First-principles data

HSE06 gives Cu(CO)(HSO₄) (space group No. 14) a computed least direct gap of 5.24 eV.
HSE06 predicts that Ba2OI2 (space group Ibam) has a computed least direct gap of 4.44 eV, a computed band gap with spin-orbit coupling of 3.94 eV, a density of 4.93 g/cm³ and an energy above competing phases of -37 meV/atom.
HSE06 predicts that LaNb₇O₁₂ (space group No. 14) has a computed least direct gap of 1.21 eV.
HSE06 gives MgV₄O₁₀ (space group No. 11) a computed least direct gap of 2.16 eV.
HSE06 predicts that Ga₄SnSb₂Te (space group No. 121) has a computed least direct gap of 0.68 eV.
HSE06 predicts that Cu₂MgSiSe₃S (space group No. 8) has a computed least direct gap of 2.22 eV and a computed band gap with spin-orbit coupling of 2.19 eV.
r²SCANh predicts that HgCd₂O₃ (space group No. 166) has a computed least direct gap of 1.40 eV, a density of 8.75 g/cm³ and an energy above competing phases of 8 meV/atom.
HSE06 predicts that CaCd2Se2S (space group Cmc21) has a computed least direct gap of 2.64 eV and a computed band gap with spin-orbit coupling of 2.56 eV.
HSE06 gives Sn₅O₆ (space group No. 14) a computed least direct gap of 2.28 eV and a computed band gap with spin-orbit coupling of 2.16 eV.
r²SCAN0 gives K4Nb2O7 (space group C2/m) a computed least direct gap of 6.65 eV, a computed band gap with spin-orbit coupling of 6.65 eV, a density of 3.01 g/cm³ and an energy above competing phases of 57 meV/atom.
HSE06 gives AgZn₃GaS₅ (space group No. 1) a computed least direct gap of 2.86 eV.
HSE06 predicts that potassamide (space group No. 11) has a computed least direct gap of 3.56 eV.
HSE06 gives La₄O₄Se₃ (space group No. 38) a computed least direct gap of 2.44 eV, a computed band gap with spin-orbit coupling of 2.39 eV, a density of 6.14 g/cm³ and an energy above competing phases of -34 meV/atom. When La4O4Se3 (Amm2) is measured, the optical gap is 1.9 eV (roughly, at an unstated temperature, by diffuse reflectance), the band gap is 1.89 eV (diffuse reflectance) and the density is 6.19 g/cm³ (single crystal, directly measured density).
HSE06 predicts that Lu₃SbO₇ (space group No. 63) has a computed least direct gap of 5.01 eV, a computed band gap with spin-orbit coupling of 4.71 eV, a density of 9.05 g/cm³ and an energy above competing phases of -28 meV/atom.
HSE06 predicts that Gd₂ZrO₅ (space group No. 62) has a computed least direct gap of 4.56 eV.
r²SCAN+U predicts that Ba8Co7O21 (space group Cc) has a computed least direct gap of 0.95 eV.
HSE06 predicts that Cd3BeTe4 (space group I-42m) has a computed least direct gap of 2.07 eV and a computed band gap with spin-orbit coupling of 1.77 eV.
HSE06 gives Mg₂NbN₃ (space group No. 14) a computed least direct gap of 2.22 eV and a computed band gap with spin-orbit coupling of 2.22 eV.
HSE06+D3 predicts that zinc-blende InP (space group F-43m) has a computed least direct gap of 1.59 eV, a computed band gap with spin-orbit coupling of 1.56 eV, a density of 4.89 g/cm³ and an energy above competing phases of -197 meV/atom. In experiments on it, the band gap is 1.3 eV (p-type), the band gap is 1.35 eV (300 K) and the density is 4787 kg/m³ (cubic -43m).
HSE06 predicts that CsTaN₂ (space group No. 122) has a computed least direct gap of 3.32 eV. Experimentally, CsTaN2 (Fd-3m) has a band gap of 2.2 eV (powder, diffuse reflectance).
PBE0 predicts that CaPdF₄ (space group No. 140) has a computed least direct gap of 4.29 eV, a density of 4.52 g/cm³ and an energy above competing phases of -8 meV/atom. Experimentally, CaPdF4 (I4/mcm) has a density of 4.58 g/cm³ (KBrF4 type, X-ray).
r²SCAN predicts that MgTiN₂ (space group No. 194) has a computed least direct gap of 1.23 eV.
r²SCAN predicts that InGa₂N₃ (space group No. 186) has a computed least direct gap of 0.94 eV.
HSE06 gives SrGaTaO5 (space group C2/c) a computed least direct gap of 5.31 eV and a computed band gap with spin-orbit coupling of 5.22 eV.